Q: What does PBEsol give for tetragonal GeS2 (P41212, tetragonal)?
A: The formation enthalpy is -0.3 eV per atom.
Experimentally, GeS2 (P21/c) has a formation enthalpy of -125 kJ/mol (at 298 K, by fluorine bomb calorimetry).

Q: What does PET-MAD-S 1.6+D3(BJ) (machine-learned potential) give for trigonal AlF4Ga3S4 (P3m1, trigonal)?
A: The bulk elastic modulus is 38 GPa.

Task: estimate the r2SCAN+D3(BJ) result for monoclinic F5V (Cc, monoclinic) (under 1 GPa) (remark: doubtful: two programs disagree under rVV10).
Answer: V/N 13 Å^3/atom
Measurements on F5V (Pnma) at ambient pressure find a volume of 14.16 Å³/atom (diffraction).

Q: What does r²SCAN give for K2RbSc3Te6 (Cm)?
A: The V/N is 33 Å^3/atom.

Task: estimate the SCAN result for tetragonal Ag2BaCaF2Te2 (P4mm, tetragonal).
Answer: calculated energy band gap 1.7 eV

Task: estimate the HSE12s result for trigonal Al2As2BP (P3m1, trigonal) (-0.5% (0001) biaxial strain).
Answer: calculated energy band gap 1.1 eV

Q: What does HSE06 give for Ru2RhNiAl4 (Pmm2)?
A: The bulk elastic modulus is 208 GPa.

Q: What does PBEsol give for orthorhombic CuI2Rb3 (Immm, orthorhombic) (remark: without LO-TO splitting)?
A: The highest Γ-point phonon frequency is 83 cm⁻¹.